Computed values

Calculations on Zr4RuAlN2 [P-6m2] with r2SCAN yield a resistivity at 300 K of 56 μΩ cm.
With r2SCAN0, we obtain for ZnSe [P4₂/mnm] a volume of 24 Å³/atom. In experiments on ZnSe (F-43m), the volume is 22.76 Å³/atom (diffraction).
Calculations on SnSTe [I212121] (-2% uniaxial strain along [100]) with HSE06 yield a volume of 35 Å³/atom.
With SevenNet-l3i5 (machine-learned potential), we obtain for PdNbSi [I4mm] a volume of 16 Å³/atom.
With PBEsol, we obtain for Mg₇S₂Se₃Te₂ [R3m] (+2% biaxial strain in the (0001) plane, other dimensions held) (remark: without LO-TO splitting) a highest zone-center phonon of 367 cm-1.
Calculations on C49 TiSi₂ [Cmcm] with PBEsol yield a volume of 14 Å³/atom. Experimentally, TiSi2 (Fddd) has a volume of 14.14 Å³/atom (diffraction).
With r2SCAN, we obtain for AlTa₂C [R3m] (on the lattice of Ta2InC) (remark: without LO-TO splitting) a highest zone-center phonon of 614 cm-1.
Calculations on Nb3Fe2Pd [P4/mmm] with GAM yield a density of states within about 0.4 eV of the Fermi level of 1.107 states/eV per atom, a spin polarisation near the Fermi level of 5.11 % and a largest spin moment on one atom of 2.187 μB.